DFT results

WMo7N8 (P2/m), +0.5% biaxial strain in the (100) plane; SevenNet-0 (machine-learned potential); volume: 10 Å³ per atom
LaYAl2O6 (R32), -0.8% biaxial strain in the (0001) plane; MACE-MPA-0 (machine-learned potential); volume: 11 Å³ per atom
Pb2HfGeN4 (Cm), +1% uniaxial strain along [100]; DFT (PBE); volume: 17 Å³ per atom
Ta2O5 (#59), -0.75% (100) biaxial strain; DFT (PBE); volume: 14 Å³ per atom [experiment: unstrained Ta2O5 (Pmmm): volume = 12.73 Å³/atom (diffraction)]
La4O4SSe (#10), +3.6% (001) biaxial strain; DFT (PBEsol); volume: 20 Å³ per atom
ZrHfN2 (#51), -2.4% (010) biaxial strain; DFT (PBE); volume: 12 Å³ per atom
GeBi2Sb2Te7 (#156), -1.5% (0001) biaxial strain; rev-vdW-DF2; volume: 32 Å³ per atom
YLaB6C6 (#160), -1% (0001) biaxial strain; DFT (PBEsol); volume: 10 Å³ per atom
Ga4ZnCdO8 (#216), -3.6% (110) biaxial strain; GFN1-xTB (tight binding); volume: 11 Å³ per atom
TiZrN2 (#166), under 10 GPa; DFT (PBE); volume: 10 Å³ per atom
Zn3HgSeTe3 (#156), under 3 GPa; PET-OMat-S (machine-learned potential); volume: 28 Å³ per atom
Ag3Sn (P-6m2); PBE+D3; volume: 19 Å³ per atom [experiment: Ag3Sn (Pmmn): volume = 18.49 Å³/atom (diffraction)]
Zn5CdO6 (#156); MACE-MPA-0 (machine-learned potential); volume: 13 Å³ per atom
L12 SnMg3; PET-OMat-S (machine-learned potential); volume: 22 Å³ per atom
ZnMgO2 (#12); DFT (PBE); volume: 10 Å³ per atom
Nb2SrBaO6 (#123); DFT (PBEsol) (remark: doubtful); volume: 13 Å³ per atom